DFT results

We ran DFT-PBE on a thin (100)-oriented layer of iridium oxide (about 11 Å thick, with Se for the outermost O) and found that its density of states within about 0.2 eV of the Fermi level is 0.704 states/eV per atom.

We ran DFT-PBE on the (010) face of zirconium titanate (P2$_1$2$_1$2, No. 18) (5.1 Å film) and found that its theoretical band gap is 2.90 eV. Experiment gives bulk ZrTiO4 (alloy, Pbcn) a band gap of 3.65 eV (diffuse reflectance at room temperature).

We ran MACE-MPA-0 (machine-learned potential) on neutral As on the Al site (AsAl) in Ba$_3$AlAs$_3$ (Cmce, No. 64) (28-atom cell, from the pure elements) and found that its formation energy is 1.55 eV.

When the (100) face of HInO$_2$ (Pmn2$_1$, No. 31) (9.9 Å film) is calculated with DFT-PBEsol, the distance between the film's outermost nuclei is 8.524 Å and the shortest distance between two atoms is 1.069 Å.

We ran r²SCAN+D3(BJ)-ATM on neutral H at an interstitial site ($\mathrm{H_{i}}$) in chalcopyrite lithium indium telluride (32-atom cell) and found that its theoretical widest gap near the Fermi level is 1.551 eV and its theoretical gap between filled and empty levels is 0.000 eV. In the lab, undoped LiInTe2 (chalcopyrite, I-42d) shows a band gap of 1.46 eV.

We ran DFT-PBE on the (001) surface of Cd2P3I (C2/c) (14.7 Å film) (remark: doubtful: a missing or small moment may come from starting with too little spin, or none) and found that its theoretical band gap is 0.00 eV. In the lab, bulk Cd2P3I (C2/c) shows a band gap of 1.74 eV (powder).

We ran DFT-HSE06 on GeSb2STe3 (R3m) (remark: doubtful: the step to a band edge, which was taken from another method's bands, may not hold here) and found that its theoretical band gap is 0.20 eV.

We ran DFT (LDA) on Au substituting for Cu (AuCu) in TiCuAl$_4$ (I4/mmm, No. 139) (1 in 4) (remark: doubtful: it includes the strain energy of another functional's geometry) and found that its substitution energy is -0.72 eV.

When RuNiAgAl2 (I4mm) is calculated with PET-OMat-S (machine-learned potential), the bulk modulus is 142 GPa.

When the (11-20) face of CuPt-ordered GaAlAs$_2$ (R3m, No. 160) (8.0 Å film) is calculated with revPBE, the ionization potential is 5.09 eV.

We ran SevenNet-l3i5 (machine-learned potential) on Ba$_2$CaHfZr$_2$O$_9$ (Amm2, No. 38) and found that its formation energy is -3.24 eV/atom.

When the (100) face of alpha-cadmium sulfate (9.8 Å film) is calculated with r²SCAN+D3(BJ), the electron affinity is 4.33 eV.